Simulation summary

At the DFT (r2SCAN) level, InGaP₂ [P3m1, no. 156] (-4.5% (0001) biaxial strain, out-of-plane dimension fixed) shows an E_strain of 60.09 meV/atom and a ⟨σ_∥⟩ (tension positive) of -10.10 GPa.
Experiment gives Cr2GaC (P63/mmc) a band gap of 0 eV (Cr2AlC type, a metal, no gap). At the revTPSS level, chromium gallium carbide MAX phase shows a theoretical E_g of 0.0 eV.
As measured, Cu2ZnGeS2Se2 (alloy, I-4) has a band gap of 1.69 eV (film, external quantum efficiency edge). According to hybrid DFT (HSE06), Cu2ZnGeS2Se2 [C2] has a theoretical direct band gap of 1.331 eV.
At the DFT (r2SCAN) level, orthorhombic cadmium diphosphide (under 1 GPa pressure) shows a m_h* (harmonic average over directions) of 0.554 m₀.